Computed values

1. CGeSi₄ (Imm2), +1.5% uniaxial strain along [100]: WC density of states within about 0.2 eV of the Fermi level 0.078 states/eV per atom
2. Bi3Te2Se (P-3m1): PET-OMat-S+D3(BJ) (machine-learned potential) elastic constant C44 28.40 GPa
3. Cd₃Hg₃SeTe₅ (Cm), +2% uniaxial strain along [100], other dimensions held: DFT (PBEsol) mean distance to the nearest neighbour 2.777 Å, shortest distance from Cd to its first shell of neighbours 2.804 Å, longest distance from Cd to its first shell of neighbours 2.855 Å
4. NiCu₂Al₃ (P4/mmm): EAM (force field) (remark: doubtful: it relaxed to a cell whose proportions differ from the given one's by over 8%) elastic constant C11 37.39 GPa, elastic constant C12 79.10 GPa, elastic constant C13 81.08 GPa, elastic constant C33 154.9 GPa, elastic constant C44 41.13 GPa
5. CoPt (P63/mmc), spins ferromagnetic: WC density of states within about 0.4 eV of the Fermi level 1.106 states/eV per atom, spin polarisation near the Fermi level -61.33 %, largest spin moment on one atom 1.906 μB; vs measured: CoPt (P4/mmm): ordered moment = 1.7 μB (powder, for Co, neutron diffraction)
6. Hf₄Cr₂BN (P3̄m1): MACE-MPA-0 (machine-learned potential) (remark: without LO-TO splitting) top optical phonon 391 cm-1
7. In₂ScN₃ (Cmc2₁): PET-OMat-S+D3(BJ) (machine-learned potential) volume 15.2 Å³/atom
8. Ca₂Mg₄AsBi₃ (Cm), +1.2% uniaxial strain along [001]: SCAN mean electron mass 0.06 m_e
9. Cs2PbGeI6 (P4/mmm): HSE06 hybrid DFT calculated smallest direct gap 1.457 eV
10. Ag₂NiSn (Pm): SevenNet-0 (machine-learned potential) volume 17.5 Å³/atom
11. TaW2MoS8 (Pmm2): GFN1-xTB (tight binding) volume 16.9 Å³/atom
12. Ga₂SbAsSe₃Te₃, freestanding sheet: r2SCAN meta-GGA (remark: doubtful) electron affinity 5.11 eV
13. AuCuSn8 (C222), -0.5% uniaxial strain along [010]: DFT (PBE) density of states within about 0.2 eV of the Fermi level 0.441 states/eV per atom
14. InAl₂Sb₃ (P3m1), -0.5% uniaxial strain along [0001]: DFT (PBEsol) volume 30.9 Å³/atom
15. HO (P4₁2₁2): HSE06@PBE calculated smallest direct gap 7.023 eV
16. Ti3GeO8 (P3m1), -1% biaxial strain in the (11-20) plane: rigid-ion Morse (force field) energy relative to the unstrained cell 1.751 meV/atom, mean in-plane stress, positive in tension -1.220 GPa
17. ZrMnAuIn (P4mm), +3% biaxial strain in the (110) plane: DFT (PBE) volume 20.0 Å³/atom
18. LaBiSc2O6 (P-3m1): DFT-LDA density 6.236 g/cm³, mean distance to the nearest neighbour 2.097 Å, lattice constant a 3.647 Å, lattice constant c 12.34 Å, mean distance from the Bi site to its 6 nearest neighbours 2.366 Å
19. Ga₆Se₇ (P2₁/m), at 2 GPa: PBEsol0 (remark: doubtful) calculated band gap 1.09 eV
20. ordered W₀.₅Mo₀.₅S₂ (P6̄m2), +3% biaxial strain in the (0001) plane, other dimensions held: PBE+D3(BJ) hole mass (harmonic mean over directions) 0.603 m_e, energy relative to the unstrained cell 26.57 meV/atom, mean in-plane stress, positive in tension 7.912 GPa
21. GeSiO4 (I41md), -1% uniaxial strain along [110]: rigid-ion Morse (force field) energy relative to the unstrained cell 0.976 meV/atom, uniaxial stress, positive in tension -3.511 GPa
22. ZrGe2SiO8 (Cmm2): DFT (PBE) calculated band gap 2.29 eV
23. FeCo₆Pt₇ (P4/mmm), -1% biaxial strain in the (001) plane: EAM (force field) volume 12.8 Å³/atom
24. PbMgSSe (R3m): DFT (PBE) volume 28.2 Å³/atom
25. Y₆ZnGaC₂ (Fm3̄m): DFT-LDA density of states within about 0.2 eV of the Fermi level 1.169 states/eV per atom
26. Sc5AlN6 (C2/m): PET-MAD-S 1.6+D3(BJ) (machine-learned potential) volume 10.7 Å³/atom
27. GeHf₂O₆ (C222), +1% biaxial strain in the (100) plane: CHGNet 0.3.0 (machine-learned potential) volume 22.0 Å³/atom
28. IrSi (iridium monosilicide) (Pm3̄m): SevenNet-0 (machine-learned potential) (remark: without LO-TO splitting) top optical phonon 36 cm-1
29. MoCrO₅S (Pm), -0.5% biaxial strain in the (001) plane: PBE+D3(BJ) (remark: without LO-TO splitting) top optical phonon 1008 cm-1
30. ordered In₀.₅Ga₀.₅S, freestanding sheet, on the lattice of InGaSe2: HSE03 calculated smallest direct gap 1.771 eV
31. cubic BZO (Pm3̄m), +1.5% biaxial strain in the (001) plane: HSE06@PBE calculated band gap 4.84 eV; vs measured: unstrained BaZrO3 (Pm-3m): band gap = 5.02 eV (powder, diffuse reflectance)
32. MgCdSn2O6 (R3): r2SCAN meta-GGA (remark: doubtful: it includes the strain energy of another functional's geometry) energy of formation -2.04 eV/atom